Computed values

Crystal, Space group, Case, Method, Result, observed
NiCuZn2, Pmmm, -1.2% biaxial strain in the (010) plane, vdW-DF-cx, "near-Fermi-level density of states (DOS, window half-width ≈ 0.2 eV) 0.387 states/eV per atom; mean magnitude of the group velocity on the Fermi surface 6.770 10⁵ m/s; strain energy 0.549 meV/atom; average in-plane stress (tensile positive) -0.437 GPa", -
SnSiGeO₆, P1, +0.8% biaxial strain in the (010) plane, MACE-MPA-0 (machine-learned potential), strain energy 0.372 meV/atom; average in-plane stress (tensile positive) 0.477 GPa, -
GdAlO3, P3m1, -, SevenNet-0 (machine-learned potential), atomic volume 13 Å³/atom, "GdAlO3 (Pnma): volume = 10.38 Å³/atom (295 K, diffraction)"
CaSnO2, R3m, -, DFT-PBE, calculated lowest direct bandgap 2.363 eV, -
wurtzite AlN, P63mc, -, GW (G₀W₀@PBE), calculated bandgap energy 5.8 eV, band gap = 6.1 eV
ordered Mg₀.₅Zn₀.₅O, Cm, at 12 GPa, HSEsol, calculated bandgap energy 3.8 eV, Mg0.5Zn0.5O (alloy): band gap = 4.5 eV (film)
SnO2, P6222, -, HSE06@PBE, calculated bandgap energy 3.7 eV, SnO2 (phase not stated): band gap = 3.5 eV (before swift heavy ion irradiation)
AlCl3, C2/m, -2.4% biaxial strain in the (001) plane, HSE06@PBE, calculated bandgap energy 6.6 eV, -
MgCd2ZnO4, Pm, -, MACE-MPA-0 (machine-learned potential), bulk elastic modulus 97 GPa, -
Hf₂ZrBa₃O₉, P4/mmm, -, DFT-PBEsol, formation enthalpy -3.4 eV/atom, -
γ′-Fe₂Ni₂N, -, -, DFT-PBE, net magnetic moment μ 1.2 Bohr magnetons per atom, -
bismoclite (BiOCl), -, -, HSE06@PBE, calculated bandgap energy 3.6 eV, "optical gap = 3.36 eV (at an unstated temperature, by diffuse reflectance, on a powder of 21 nm crystallites)"
NiPdCoMn, Pmmm, -1% biaxial strain in the (001) plane, DFT (LDA), "near-Fermi-level density of states (DOS, window half-width ≈ 0.2 eV) 1.457 states/eV per atom; spin polarization near EF 8.33 %; largest local magnetic moment (spin contribution) 2.809 μB", -
Al₂PtCo, P2/m, -, DFT-PBE, "near-Fermi-level density of states (DOS, window half-width ≈ 0.4 eV) 0.427 states/eV per atom", -
GaIn₂P₃, I4̄m2, on the lattice of In2GaAs3, MACE-MPA-0 (machine-learned potential), Voigt–Reuss–Hill shear modulus 28.34 GPa; VRH Young's modulus 68.73 GPa; C11 80.71 GPa; C12 11.26 GPa; C13 26.61 GPa; C33 68.59 GPa, -
NbLi₂Se₂, P4̄m2, P-4m2 order with 100% unlike pairs, DFT-PBEsol, atomic volume 21 Å³/atom, -
TiPbSr₂O₆, Fm3̄m, -, rSCAN, calculated lowest direct bandgap 2.376 eV, -
Al2B2N3As, Pmm2, at 8 GPa, rVV10, a 3.006 Å; cell length b 6.054 Å; unit cell dimension c 5.282 Å; crystallographic density Dx 3.326 g/cc; mean nearest-neighbour (NN) spacing 1.681 Å; shortest As–X distance (X in the first shell) 1.907 Å, -
PtTi₃, Pm3̄n, -, DFT-r2SCAN, "near-Fermi-level density of states (DOS, window half-width ≈ 0.2 eV) 1.142 states/eV per atom", -
ordered Ga₀.₅Al₀.₅P, P3m1, +3% uniaxial strain along [0001], MACE-MPA-0 (machine-learned potential), strain energy 9.512 meV/atom; uniaxial tensile stress (negative in compression) 4.792 GPa, -
zinc-blende ZnO, -, -4.5% biaxial strain in the (110) plane, GW (G₀W₀@PBE), calculated bandgap energy 1.7 eV, "unstrained ZnO (zinc blende, F-43m): band gap = 3.27 eV"
Ta2PdS6, C2/m, +3% uniaxial strain along [010], PBE+D3(BJ), calculated bandgap energy 0.0 eV, "Ta2PdS6 (C2/m): band gap = 0.82 eV (nanostructure, 3 layers)"
SnPtSe4, -, sheet, DFT-r2SCAN, a 3.774 Å; cell length b 6.520 Å; mean nearest-neighbour (NN) spacing 2.554 Å; distance between the outermost atomic planes 2.999 Å, -
SnH₄, Cmcm, -, DFT-PBEsol, atomic volume 10 Å³/atom, -